DFT results

At the HISS level, VWO₄ (Pmn2₁) (remark: doubtful: it relaxed to a cell whose proportions differ from the given one's by over 8%) shows a volume of 11.9 Å³ per atom.
At the MACE-MPA-0 (machine-learned potential) level, PtGe₆S₂Se₅ (C2/m) (at 0.5 GPa) (remark: doubtful: it relaxed to a cell whose proportions differ from the given one's by over 8%) shows a volume of 23.5 Å³ per atom.
According to MACE-MPA-0 (machine-learned potential), Ir₄Al₅ (P1̄) has a volume of 14.2 Å³ per atom.
According to BEEF-vdW, MgHg₃Se₄ (Pc) has a volume of 30.7 Å³ per atom.
According to MACE-MPA-0 (machine-learned potential), CaGa₂GeO₆ (R3̄) has a volume of 12.5 Å³ per atom.
According to DFT-PBEsol, WV₄C₅ (P3m1) has a volume of 10.2 Å³ per atom.
According to DFT-PBEsol, YSb2O4Cl (P4/mmm) has a volume of 15.2 Å³ per atom.
At the DFT-PBEsol level, Ge5Si5C2 (Cm) (+2.4% uniaxial strain along [010]) shows a volume of 17.7 Å³ per atom.
According to DFT-PBEsol, Ba₂Ir₂Al₇Cd (P2/m) has a volume of 21.4 Å³ per atom.
According to HSE06+D3, C₆H₁₁NO₅ (P1) has a volume of 7.9 Å³ per atom. In the lab, it shows a volume of 8.15 Å³/atom (150 K, diffraction).
According to DFT-PBEsol, PbSi₆CGe₆ (Cm) (+0.5% biaxial strain in the (001) plane) has a volume of 20.5 Å³ per atom.
According to DFT-PBEsol, Ag₃NbSeTe₃ (R3m) has a volume of 30.3 Å³ per atom.